Calculations on hcp Ru (P6<sub>3</sub>/mmc, no. 194) (+1% uniaxial deformation along [1-100]) with HSE06 hybrid DFT yield a volume per atom of 13.3 Å^3/atom. In the lab, unstrained Ru (P63/mmc) shows a volume of 13.55 Å³/atom (diffraction). Calculations on Ca<sub>2</sub>Co<sub>3</sub>Au (R-3m, no. 166) with CHGNet 0.3.0 (machine-learned potential) yield a volume per atom of 17.2 Å^3/atom. With DFT-LDA, we obtain for K<sub>2</sub>CuBr (Cmcm, no. 63) a volume per atom of 31.8 Å^3/atom. With BEEF-vdW, we obtain for Zn<sub>4</sub>Se<sub>3</sub>Te (R3m, no. 160) a volume per atom of 25.6 Å^3/atom. With DFT-LDA, we obtain for Ag<sub>3</sub>AsS<sub>4</sub> (I-42m, no. 121) a volume per atom of 21.2 Å^3/atom. Experimentally, Ag3AsS4 (Pmn21) has a volume of 22.33 Å³/atom (diffraction). With rVV10, we obtain for In<sub>4</sub>Se<sub>5</sub>S (Cm, no. 8) a volume per atom of 26.5 Å^3/atom. With HSE06 hybrid DFT, we obtain for SrCaPt3Zn (R3m) (at 20 GPa) a volume per atom of 16.9 Å^3/atom. Calculations on MgAg<sub>2</sub>SiS<sub>4</sub> (I-42m, no. 121) (2 GPa) with r2SCAN+D3(BJ) yield a volume per atom of 20.7 Å^3/atom. With r2SCAN meta-GGA, we obtain for Mg<sub>2</sub>Ta<sub>2</sub>Ti (I4/mmm, no. 139) a volume per atom of 18.9 Å^3/atom. With BEEF-vdW, we obtain for InGa<sub>6</sub>As<sub>7</sub> (I-4m2, no. 119) a volume per atom of 25.0 Å^3/atom. Calculations on KIrS2 (R3m) with MS0 yield a volume per atom of 20.1 Å^3/atom. Calculations on InCu<sub>4</sub>Sn (F-43m, no. 216) with r2SCAN meta-GGA yield a volume per atom of 15.0 Å^3/atom. Calculations on BaCdAg<sub>2</sub>Zn (F222, no. 22) with BEEF-vdW yield a volume per atom of 27.0 Å^3/atom. Calculations on Mg<sub>2</sub>NbPd<sub>3</sub> (P4/mmm, no. 123) with N12 yield a volume per atom of 15.6 Å^3/atom. Calculations on CsKTlTaSe<sub>4</sub> (I222, no. 23) with TPSS yield a volume per atom of 36.2 Å^3/atom. With vdW-DF2, we obtain for P<sub>2</sub>Te<sub>2</sub>S (R-3m, no. 166) a volume per atom of 27.3 Å^3/atom. With DFT (PBEsol), we obtain for Mg2Ge (P4/nmm) a volume per atom of 20.3 Å^3/atom. With DFT (PBEsol), we obtain for Cd<sub>3</sub>Mg<sub>3</sub>Se<sub>5</sub>Te (P3m1, no. 156) a volume per atom of 28.2 Å^3/atom. Calculations on NaBaScWO<sub>6</sub> (F-43m, no. 216) with MS1 yield a volume per atom of 13.3 Å^3/atom. Calculations on Sn<sub>2</sub>HfGeN<sub>4</sub> (Cm, no. 8) (+1% uniaxial deformation along [010]) with PET-MAD-S 1.6+D3(BJ) (machine-learned potential) yield a volume per atom of 15.2 Å^3/atom. Calculations on K2NiF4-type Ca2SiO4 (I4/mmm) (+1% biaxial strain in the (100) plane) with r2SCAN meta-GGA yield a volume per atom of 10.8 Å^3/atom. Experiment gives unstrained Ca2SiO4 (P21/c) a volume of 12.32 Å³/atom (diffraction). Calculations on SrMg<sub>2</sub>P<sub>2</sub>O<sub>8</sub> (P-3, no. 147) with r2SCAN+D4 yield a volume per atom of 14.2 Å^3/atom. Calculations on Ba4CuZn (P4/mmm) with DFT (PBEsol) yield a volume per atom of 38.5 Å^3/atom. With HSE06 hybrid DFT, we obtain for Sr<sub>2</sub>RuInO<sub>6</sub> (Fm-3m, no. 225) (remark: not the ground state) a volume per atom of 13.1 Å^3/atom. With HSE06 hybrid DFT, we obtain for TiRuAl<sub>2</sub> (F-43m, no. 216) (4 GPa) a volume per atom of 13.8 Å^3/atom. With DFT (PBEsol), we obtain for PbSi<sub>7</sub> (P3m1, no. 156) a volume per atom of 21.9 Å^3/atom. Calculations on Li<sub>2</sub>CdSnSe<sub>2</sub>Te<sub>2</sub> (C2, no. 5) with SevenNet-0 (machine-learned potential) yield a volume per atom of 29.9 Å^3/atom. With EAM (force field), we obtain for WMo<sub>2</sub> (P4/mmm, no. 123) a volume per atom of 15.8 Å^3/atom. Calculations on Sr<sub>2</sub>AgAs (R-3m, no. 166) with DFT-LDA (remark: doubtful: it relaxed to a cell whose proportions differ from the given one's by over 8%) yield a volume per atom of 30.6 Å^3/atom. With HISS+SOC, we obtain for Ta<sub>3</sub>Si<sub>4</sub> (I4/mmm, no. 139) a volume per atom of 14.9 Å^3/atom. With CHGNet 0.3.0+D3(BJ) (machine-learned potential), we obtain for Zn<sub>2</sub>SnSiO<sub>6</sub> (R3, no. 146) (+1.2% (11-20) biaxial strain) a volume per atom of 10.2 Å^3/atom. With SCAN, we obtain for VNi2Zn (P4/mmm) a volume per atom of 11.5 Å^3/atom.